{"formula": "CoF2", "sg": "P42/mnm", "case": "+1.6% biaxial strain in the (001) plane, other dimensions held", "xc": "r2SCAN+rVV10", "calculated band-gap energy [eV]": 1.7}
{"formula": "half-Heusler BiNiY", "xc": "r2SCAN meta-GGA", "incompressibility [GPa]": 88}
{"formula": "Ag₆GaSn", "sg": "Pmm2", "case": "+3% biaxial strain in the (001) plane", "xc": "WC", "calculated band-gap energy [eV]": 0.0}
{"formula": "CaVSi", "sg": "P4/nmm", "xc": "DFT (PBE)", "D(E) averaged from about 0.2 eV below to about 0.2 eV above EF [states/eV per atom]": 0.693}
{"formula": "anatase HfO2", "sg": "I41/amd", "xc": "r2SCAN meta-GGA", "calculated band-gap energy [eV]": 4.6, "observed": "HfO2 (phase not stated): band gap 5.8 eV (approximate value)"}
{"formula": "Mo₃Te₈W", "sg": "Pmm2", "case": "-2% biaxial strain in the (010) plane", "xc": "rev-vdW-DF2", "longest Te–neighbour distance in the first coordination sphere [angstrom]": 2.726, "strain along the (010) plane normal [%]": 1.048}
{"formula": "Cu₅W", "sg": "P6₃22", "xc": "EAM (force field)", "volume per atom [Å³/atom]": 13}
{"formula": "BaO₉Sr₂Ti₃", "sg": "P4/mmm", "xc": "DFT (PBEsol)", "remark": "doubtful", "hole conductivity effective mass (directional harmonic mean) [m₀]": 1.166}
{"formula": "N₂PV₆", "sg": "P312", "xc": "DFT-LDA", "volume per atom [Å³/atom]": 11}
{"formula": "Al₆NP₅", "sg": "P31m", "case": "+2.4% biaxial strain in the (0001) plane", "xc": "DFT (PBE)", "energy relative to the unstrained structure [meV per atom]": 13.36, "avg. in-plane stress (+ = tension) [GPa]": 4.525}
{"formula": "HfMg₂O₆Zr", "sg": "P4/mmm", "xc": "DFT (PBEsol)", "electron effective mass m* [m₀]": 0.24}
{"formula": "ZrSiO₄ (zirconium silicate)", "sg": "I4̄m2", "xc": "GW (G0W0@PBE)", "calculated band-gap energy [eV]": 5.3, "observed": "ZrSiO4 (body-centred tetragonal, I41/amd): band gap 6.5 eV (approximate)"}
{"formula": "BiFe₂O₆Ti", "sg": "R3", "xc": "LAK", "remark": "doubtful: it includes the strain energy of another functional's geometry", "enthalpy of formation [eV atom⁻¹]": -2.0}
{"formula": "Ga₂In₂SSe₃", "sg": "P3m1", "case": "-2% uniaxial strain along [11-20]", "xc": "SevenNet-0+D3(BJ) (machine-learned potential)", "wavenumber of the lowest-lying optical phonon at the Brillouin zone centre (negative if imaginary) [1/cm]": 15.93}
{"formula": "Ge₃N₈Sn₃", "sg": "P6̄", "xc": "HSE06@PBE", "calculated min. direct gap [eV]": 1.982}
{"formula": "CdHgSe₃Zn", "sg": "Imm2", "xc": "HSE06@PBE", "calculated band-gap energy [eV]": 1.0}
{"formula": "Br₃Cl₃CsPtTl", "sg": "R3m", "xc": "DFT-LDA", "wavenumber of the lowest-lying optical phonon at the Brillouin zone centre (negative if imaginary) [1/cm]": 18.56}
{"formula": "LiZn₂", "sg": "P6/mmm", "xc": "PET-OMAD-S (machine-learned potential)", "wavenumber of the lowest-lying optical phonon at the Brillouin zone centre (negative if imaginary) [1/cm]": -37.64}
{"formula": "BaMoSb₂", "sg": "I4/mmm", "xc": "DFT (PBEsol)", "volume per atom [Å³/atom]": 28}
{"formula": "C₂N₃Nb₂W₃", "sg": "P6̄m2", "case": "+1% biaxial strain in the (0001) plane", "xc": "DFT (PBE)", "calculated band-gap energy [eV]": 0.0}
{"formula": "Al₅Cu", "sg": "P3̄m1", "case": "-4.5% uniaxial strain along [0001]", "xc": "r2SCAN meta-GGA", "remark": "doubtful", "D(E) averaged from about 0.4 eV below to about 0.4 eV above EF [states/eV per atom]": 0.317, "energy relative to the unstrained structure [meV per atom]": 8.227}
{"formula": "MoS₃SeW", "sg": "R3m", "case": "-3% biaxial strain in the (0001) plane", "xc": "LAK", "calculated band-gap energy [eV]": 1.1}
{"formula": "GaInP₂", "sg": "R3m", "xc": "DFT (PBE)", "electron effective mass m* [m₀]": 0.06, "observed": "GaInP2 (alloy, F-43m): electron mass 0.092 m_e (film, optically detected cyclotron resonance)"}
{"formula": "S₄SeZn₅", "sg": "I4̄m2", "case": "+2.4% biaxial strain in the (001) plane, other dimensions held", "xc": "HSEsol", "calculated band-gap energy [eV]": 2.7}
{"formula": "Ge₃O₈Pb₅", "sg": "Cm", "xc": "rev-vdW-DF2", "calculated band-gap energy [eV]": 0.8}
{"formula": "MoS₂Se₂W", "sg": "P6̄m2", "case": "+2% uniaxial strain along [1-100], other dimensions held", "xc": "GFN1-xTB (tight binding)", "wavenumber of the lowest-lying optical phonon at the Brillouin zone centre (negative if imaginary) [1/cm]": 18.96}
{"formula": "B₄P₃Sb", "sg": "P4̄3m", "xc": "DFT (PBEsol)", "hole conductivity effective mass (directional harmonic mean) [m₀]": 0.292}
{"formula": "rock-salt SiC", "sg": "Fm-3m", "xc": "r2SCAN+D3(BJ)", "remark": "doubtful: it includes the strain energy of another functional's geometry", "relative energy vs. the R3m polymorph [meV per atom]": 795.3}
{"formula": "TlSe-type thallium indium disulfide", "sg": "I4/mcm", "case": "+4.5% shear strain between [001] and [100]", "xc": "DFT (PBEsol)", "calculated min. direct gap [eV]": 0.647, "observed": "unstrained TlInS2 (monoclinic layered, C2/c): smallest direct gap 2.28 eV (300 K, optical measurements)"}
{"formula": "wurtzite zinc selenide", "sg": "P6₃mc", "case": "-2% biaxial strain in the (0001) plane", "xc": "HSE06@PBE", "calculated band-gap energy [eV]": 2.2, "observed": "unstrained ZnSe (wurtzite, P63mc): band gap 2.8 eV"}
{"formula": "Li₄NH (lithium nitride hydride)", "sg": "I4₁/a", "case": "+2% biaxial strain in the (100) plane, other dimensions held", "xc": "DFT (PBEsol)", "remark": "doubtful", "hole conductivity effective mass (directional harmonic mean) [m₀]": 2.477}
{"formula": "Al₄SSe₃", "sg": "P3m1", "case": "-1% uniaxial strain along [11-20]", "xc": "PBE+D3(BJ)", "wavenumber of the lowest-lying optical phonon at the Brillouin zone centre (negative if imaginary) [1/cm]": 20.80, "mean high-frequency relative permittivity": 6.582}